{"compound": "magnesium nickel gold nitride (MgNi2AuN)", "space_group": "P4/mmm", "method": "PBEsol", "theoretical band gap [eV]": 0.00}
{"compound": "kesterite-type Cu2ZnGeTe4", "method": "r2SCAN", "remark": "doubtful: the gap is so narrow that the bands may be crossed or inverted", "theoretical band gap [eV]": 0.04}
{"compound": "Hg5MgS4Te2", "space_group": "P3m1", "method": "PBEsol", "theoretical band gap [eV]": 0.00}
{"compound": "zinc selenide (ZnSe)", "space_group": "I4/m", "method": "HSE06", "theoretical band gap [eV]": 2.44, "measured": "ZnSe (zincblende, F-43m): band gap 2.7 eV (298 K)"}
{"compound": "barium titanium tin oxide (Ba3Ti2SnO9)", "space_group": "P-3m1", "method": "HSE06", "theoretical band gap [eV]": 4.04}
{"compound": "GaAl5P3Sb3", "space_group": "Pmm2", "method": "mTASK", "theoretical band gap [eV]": 1.05}
{"compound": "Ta-Nb-Mo-Ni compound TaNbMoNi", "space_group": "F-43m", "method": "sX-LDA", "theoretical band gap [eV]": 0.00}
{"compound": "Sc8Si3C3", "space_group": "C2", "method": "SG4", "theoretical band gap [eV]": 0.00}
{"compound": "Bi2O2S", "space_group": "Fmmm", "method": "HSE06", "theoretical band gap [eV]": 1.56}
{"compound": "Nb-V-Pt compound NbVPt2", "space_group": "P4/mmm", "method": "HSE06", "theoretical band gap [eV]": 0.00}
{"compound": "Sr2GeS4", "space_group": "P21/m", "method": "rev-vdW-DF2", "theoretical band gap [eV]": 2.36}
{"compound": "ordered GaAs0.75P0.25", "space_group": "Amm2", "method": "HSE06", "theoretical band gap [eV]": 1.28, "measured": "GaAs0.75P0.25 (alloy, F-43m): band gap 1.72 eV (film, photoluminescence)"}
{"compound": "lithium niobate-type MgTiO3", "system": "-1.5% strain applied along the [0001] axis", "method": "HSE06", "theoretical band gap [eV]": 5.05, "measured": "unstrained MgTiO3 (R-3): band gap 3.7 eV (298 K)"}
{"compound": "Ba2CaZn3O3S3", "space_group": "R3", "method": "evGW@r2SCAN", "theoretical band gap [eV]": 4.49}
{"compound": "Ru3Rh2Al5", "space_group": "P2/m", "method": "HSE06", "theoretical band gap [eV]": 0.00}
{"compound": "zinc tin selenide (ZnSnSe)", "space_group": "P3m1", "method": "HSE06", "theoretical band gap [eV]": 0.00}
{"compound": "Nb-Pt compound NbPt", "space_group": "P4/mmm", "method": "mBEEF", "theoretical band gap [eV]": 0.00, "measured": "NbPt (phase not stated): band gap 0 eV (a metal, no gap)"}
{"compound": "barium tin sulfide (BaSn2S3)", "space_group": "P-3m1", "method": "B3PW91", "theoretical band gap [eV]": 1.47}
{"compound": "Hf-Ag-Ga compound HfAgGa", "space_group": "P-6m2", "method": "mBEEF", "theoretical band gap [eV]": 0.00}
{"compound": "AuAgSn4", "space_group": "P2/m", "method": "HSE06", "theoretical band gap [eV]": 0.00}
{"compound": "Mo3Cr", "space_group": "Immm", "system": "+2% biaxial strain in the (001) plane, other dimensions held", "method": "rMS-RPBEl", "theoretical band gap [eV]": 0.00}
{"compound": "Ag2In", "space_group": "Cmcm", "system": "+1.5% biaxial strain in the (001) plane", "method": "WC", "theoretical band gap [eV]": 0.00}
{"compound": "mercury selenide (HgSe)", "space_group": "P3221", "system": "[1-100] axis strained by -2.25%, remaining dimensions unchanged", "method": "HSE06", "theoretical band gap [eV]": 1.99, "measured": "unstrained HgSe (F-43m): band gap 0.0 eV (zero-gap material)"}
{"compound": "yttrium nickel carbide (YNiC2)", "space_group": "Amm2", "method": "vdW-DF-C09", "theoretical band gap [eV]": 0.00}